Within LDA, monoclinic CdNb$_{2}$O$_{6}$ (C2/m) (under biaxial strain of -1.2% in the (001) plane) is found to have a volume of 13 Å³/atom. Within PBEsol, tetragonal MgLi$_{2}$SiS$_{4}$ (I-42m) is found to have a volume of 20 Å³/atom. Within r2SCAN, monoclinic SrCa$_{5}$Pt$_{3}$Li$_{3}$ (Cm) (at p = 0.5 GPa) is found to have a volume of 28 Å³/atom. Within HSE06, monoclinic Zn$_{3}$Pb$_{5}$S$_{8}$ (Pm) is found to have a volume of 27 Å³/atom. HfTi4S10 (P-3m1) (+3% biaxial strain in the (0001) plane) was studied in rev-vdW-DF2, where its volume equals 20 Å³/atom. trigonal PdWS$_{2}$Se$_{2}$ (P-3m1) was studied in r2SCAN+rVV10, where its volume equals 20 Å³/atom. triclinic C$_{6}$H$_{22}$Cl$_{4}$N$_{2}$Sn (P-1) was studied in rVV10, where its volume equals 10 Å³/atom. In experiments on it, the volume is 10.92 Å³/atom (297 K, diffraction). tetragonal CoSn$_{2}$ (I4/mcm) (uniaxial strain ∥ [001]: -1.5%) was studied in optB88-vdW, where its volume equals 19 Å³/atom. In experiments on unstrained CoSn2 (I4/mcm), the volume is 18.42 Å³/atom (diffraction). Within r2SCAN-L, rhombohedral BaBi$_{2}$Al$_{2}$O$_{7}$ (R32) is found to have a volume of 18 Å³/atom. Within MACE-MPA-0 (machine-learned potential), orthorhombic CdAlNO (Pmc2$_{1}$) is found to have a volume of 13 Å³/atom. Within optPBE-vdW, orthorhombic NaKMg$_{2}$BiSb (Aem2) is found to have a volume of 31 Å³/atom. monoclinic Ta$_{6}$W (C2/m) (under biaxial strain of +4.5% in the (010) plane) was studied in PBEsol, where its volume equals 18 Å³/atom. Ba3Bi2C7 (I4/mmm) was studied in PBEsol, where its volume equals 19 Å³/atom. EuCu4Sn2 (I4/mcm) was studied in PBEsol, where its volume equals 18 Å³/atom. Within rev-vdW-DF2, rhombohedral Au$_{2}$TeBr$_{6}$ (R-3) (remark: doubtful) is found to have a volume of 29 Å³/atom. cubic HfWMn$_{4}$ (F-43m) was studied in PBEsol, where its volume equals 13 Å³/atom.